Computed values

Ru, (10-10) film, about 12 Å thick / PBEsol / a-axis lattice constant: 2.688 Å / cell length b: 4.249 Å / mean nearest-neighbor separation: 2.609 Å / thickness t measured between outermost atomic centres: 9.889 Å
HfSn4S7Se3 [P1, #1] / PBE+D3(BJ) / a-axis lattice constant: 3.703 Å / cell length b: 8.656 Å / cell parameter along the c axis: 11.53 Å
Ga3Al3N4P2 [Cm], C substituting for P (next to 2 Al and 2 Ga), 16.7% C / PBEsol / a-axis lattice constant: 12.48 Å / cell length b: 3.286 Å / cell parameter along the c axis: 7.969 Å / average distance from the impurity site to the 4 nearest atoms: 1.952 Å / volumetric strain based on volume per atom: -3.386 %
ordered Sc0.75Al0.25N [R-3m, #166] / r2SCAN / a-axis lattice constant: 3.111 Å / cell parameter along the c axis: 30.35 Å
ScTi3N4 [R-3m, #166], Nb replacing Ti (site 1 of 2), 16.7% Nb / PBEsol / a-axis lattice constant: 3.023 Å / cell parameter along the c axis: 29.81 Å / average distance from the impurity site to the 6 nearest atoms: 2.186 Å / volumetric strain based on volume per atom: 1.568 %
HfVSi [P4/nmm, #129], Al replacing Si, 1 in 8 / r2SCAN / a-axis lattice constant: 3.653 Å / cell parameter along the c axis: 7.175 Å / average distance from the impurity site to the 9 nearest atoms: 2.681 Å / volumetric strain based on volume per atom: 0.914 %
FePt2Ag [C2/m, #12] / PBE / a-axis lattice constant: 5.678 Å / cell length b: 5.679 Å / cell parameter along the c axis: 3.816 Å / density: 14.95 g/cm³ / mean nearest-neighbor separation: 2.768 Å / average bond length from Ag to its 12 closest atoms: 2.793 Å
TiPt8 [I4/mmm, #139] / PBE / a-axis lattice constant: 8.409 Å / cell parameter along the c axis: 3.942 Å / density: 19.16 g/cm³ / mean nearest-neighbor separation: 2.746 Å / minimum atomic pair distance r_min: 2.723 Å [experiment: a = 8.312, c = 3.897 Å (diffraction)]
HfMoN2 [P-6m2, #187] / PBEsol / a-axis lattice constant: 2.928 Å / cell parameter along the c axis: 5.771 Å / density: 11.72 g/cm³ / mean nearest-neighbor separation: 2.188 Å / minimum atomic pair distance r_min: 2.152 Å
NaScAg2As2 [P-62m, #189], Zr replacing Sc, 1 in 6 / PBE / a-axis lattice constant: 6.985 Å / cell parameter along the c axis: 8.608 Å / average distance from the impurity site to the 15 nearest atoms: 3.223 Å / volumetric strain based on volume per atom: 0.063 %
CdZnS2 [R3m] / PBEsol / a-axis lattice constant: 3.941 Å / cell parameter along the c axis: 19.56 Å / density: 4.581 g/cm³ / mean nearest-neighbor separation: 2.371 Å / minimum atomic pair distance r_min: 2.310 Å
InN [F-43m] / PBEsol / a-axis lattice constant: 4.987 Å / density: 6.901 g/cm³ / mean nearest-neighbor separation: 2.159 Å / average bond length from In to its 4 closest atoms: 2.159 Å [experiment: a = 4.98 Å (3C, 298 K), density 6.97 g/cm³ (cubic, X-ray)]
Zn2Te3O8 [C2/c, #15] / PBEsol / a-axis lattice constant: 12.57 Å / cell length b: 5.209 Å / cell parameter along the c axis: 11.68 Å / density: 5.648 g/cm³ / mean nearest-neighbor separation: 1.939 Å / interaxial angle β in the conventional cell: 99.38 ° [experiment: a = 12.681, b = 5.2, c = 11.786 Å (single crystal, single-crystal X-ray diffraction, on the paper's own axes)]
ordered GaSe0.5S0.5, 2D sheet / r2SCAN / a-axis lattice constant: 3.689 Å / mean nearest-neighbor separation: 2.401 Å / thickness t measured between outermost atomic centres: 4.652 Å / average bond length from Se to its 3 closest atoms: 2.440 Å
Al6WO12 [R-3] / r2SCAN / a-axis lattice constant: 8.607 Å / cell parameter along the c axis: 8.039 Å / density: 5.194 g/cm³ / mean nearest-neighbor separation: 1.868 Å / average bond length from Al to its 6 closest atoms: 1.935 Å
In3Ga3PAs5 [P3m1, #156], C replacing As (site 2 of 5), 20% C / PBE / a-axis lattice constant: 4.027 Å / cell parameter along the c axis: 20.47 Å / average distance from the impurity site to the 4 nearest atoms: 2.289 Å / volumetric strain based on volume per atom: -8.512 %
MgZnSi2O6 [R3], Li substituting for Mg, 1 in 4 / PBEsol / a-axis lattice constant: 4.746 Å / cell parameter along the c axis: 13.67 Å / average distance from the impurity site to the 6 nearest atoms: 2.132 Å / volumetric strain based on volume per atom: -0.517 %
HfZrO4 [Pban] / PBEsol / a-axis lattice constant: 5.050 Å / cell length b: 5.153 Å / cell parameter along the c axis: 5.047 Å / density: 8.438 g/cm³ / mean nearest-neighbor separation: 2.056 Å / average bond length from Zr to its 8 closest atoms: 2.213 Å
ordered In0.5Ga0.5P0.5As0.5 [P3m1, #156], Hg replacing In (next to 1 As and 3 P), 12.5% Hg / PBE / a-axis lattice constant: 4.106 Å / cell parameter along the c axis: 13.69 Å / average distance from the impurity site to the 4 nearest atoms: 2.571 Å / volumetric strain based on volume per atom: -0.575 %
Cd2ZnSTe2 [P3m1, #156] / PBEsol / a-axis lattice constant: 4.332 Å / cell parameter along the c axis: 10.65 Å
MnNiF4 [Cmmm, #65] / PBEsol / a-axis lattice constant: 6.697 Å / cell length b: 6.748 Å / cell parameter along the c axis: 3.157 Å
Zr5C2N3 [R-3m, #166] / PBE / a-axis lattice constant: 3.285 Å / cell parameter along the c axis: 40.19 Å
HfWTi2O8 [Cmm2, #35], Bi replacing Ti (site 2 of 2), 1 in 4 / PBEsol / a-axis lattice constant: 6.749 Å / cell length b: 6.767 Å / cell parameter along the c axis: 6.199 Å / average distance from the impurity site to the 6 nearest atoms: 2.281 Å / volumetric strain based on volume per atom: 5.955 %
ScGe2SbTe5 [P3m1], I substituting for Te (next to 3 Sb), 5% I / rev-vdW-DF2 / a-axis lattice constant: 4.233 Å / cell parameter along the c axis: 17.06 Å / average distance from the impurity site to the 3 nearest atoms: 3.181 Å / volumetric strain based on volume per atom: 0.890 %